Calculated properties

Cd2SeTe in Pmn21 / HSE06 hybrid DFT / theoretical lowest direct bandgap 1.280 eV
Sc$_{2}$CS in R3m, (0001) in-plane biaxial strain of +2% / r2SCANh / theoretical E$_{g}$ 0.87 eV
IrO2 in P42/mnm / HISS / cell volume per atom 10.3 Å3/atom [observed: volume 10.68 Å³/atom (diffraction)]
Ba3Sc2ZrS7O2 in C2/m / MS-PBEl (remark: doubtful: it includes the strain energy of another functional's geometry) / heat of formation -2.08 eV per atom
Li$_{4}$KNBr$_{2}$ in R$\bar{3}$m / r2SCAN meta-GGA / heat of formation -1.15 eV per atom
GaNiPdZr in F$\bar{4}$3m / HSEsol / near-Fermi-level density of states (DOS, window half-width ≈ 0.2 eV) 0.555 states/eV per atom / average v$_{F}$ 4.265 10⁵ m/s
ZnBeGe$_{2}$N$_{4}$ in I$\bar{4}$ / HSE06 hybrid DFT / effective mass of electrons 0.27 mₑ
Cu in R$\bar{3}$m / vdW-DF3-opt1 / near-Fermi-level density of states (DOS, window half-width ≈ 0.2 eV) 0.299 states/eV per atom / average v$_{F}$ 10.30 10⁵ m/s
monoclinic CaC$_{2}$-III / HSE06 hybrid DFT / lowest zone-centre optic mode frequency (negative when imaginary) 93.80 1/cm
cadmoselite (CdSe), under biaxial strain of +1% in the (10$\bar{1}$0) plane, other dimensions fixed / bond-order (force field) / strain energy per atom 2.113 meV/atom / mean in-plane normal stress in the tension-positive convention 1.171 GPa
GaAgZr$_{2}$ in P4/mmm / HSE06 hybrid DFT / cell volume per atom 19.2 Å3/atom
Hg$_{5}$Cd$_{2}$Te$_{7}$ in R3m / PET-OMat-S (machine-learned potential) / cell volume per atom 36.9 Å3/atom
Zr$_{2}$ScN$_{3}$ in C2/m / DFT-LDA / near-Fermi-level density of states (DOS, window half-width ≈ 0.4 eV) 0.281 states/eV per atom
Ta2SiP3 in P-4m2 / DFT (PBEsol) / resistivity ρ at 300 K 37.2 uOhm cm
AlLu$_{2}$ScO$_{6}$ in C2/m / DFT (PBEsol) / effective mass of electrons 0.54 mₑ
BaSiF$_{6}$ in R$\bar{3}$m, ε_[0001] = +3%, uniaxial / DFT-LDA / cell volume per atom 12.6 Å3/atom [observed: unstrained BaSiF6 (R-3m): volume 13.08 Å³/atom (diffraction)]
AlAgSiSe$_{4}$ in I$\bar{4}$ / SCAN / hole effective mass (harmonic mean over directions) 1.135 mₑ
Ga$_{5}$PAs$_{4}$ in Imm2 / DFT (PBEsol) / lowest zone-centre optic mode frequency (negative when imaginary) 59.32 1/cm / directionally averaged lattice thermal conductivity κ$_{L}$ at 300 K 27.58 W/mK / isotopically pure lattice thermal conductivity κ$_{pure}$ at 300 K, averaged over x, y and z 27.98 W/mK [observed: GaP0.2As0.8 (alloy, F-43m): thermal conductivity 0.2 W/(cm K) (polycrystal, 273 K, Te-, Se- or Si-doped, n = 2-4e18 cm-3)]
InNi$_{4}$Y in F$\bar{4}$3m / DFT (PBEsol) / resistivity ρ at 300 K 26.9 uOhm cm
eta-AuSn4 in Ccce, +1.6% biaxial strain in the (001) plane / DFT-LDA / near-Fermi-level density of states (DOS, window half-width ≈ 0.2 eV) 0.485 states/eV per atom
CdMg$_{4}$S$_{5}$ in I$\bar{4}$m2 / TASK / effective mass of electrons 0.41 mₑ
4H-ZnS in P6$_{3}$mc, [1$\bar{1}$00], [11$\bar{2}$0] shear strain component = +2.25% / B3PW91 / theoretical lowest direct bandgap 3.666 eV [observed: unstrained ZnS (4H, P63mc): band gap 3.85 eV]
rock salt BaO / r2SCAN meta-GGA (remark: doubtful: two programs disagree under PBEsol; without LO-TO splitting) / highest phonon wavenumber at q = 0 (without LO–TO splitting) 105 1/cm [observed: highest zone-centre phonon 146 cm⁻¹ (infrared TO mode)]
BeSiN$_{2}$ in I$\bar{4}$2d / PET-MAD-S 1.6 (machine-learned potential) / cell volume per atom 8.6 Å3/atom [observed: BeSiN2 (Pna21): volume 8.36 Å³/atom (diffraction)]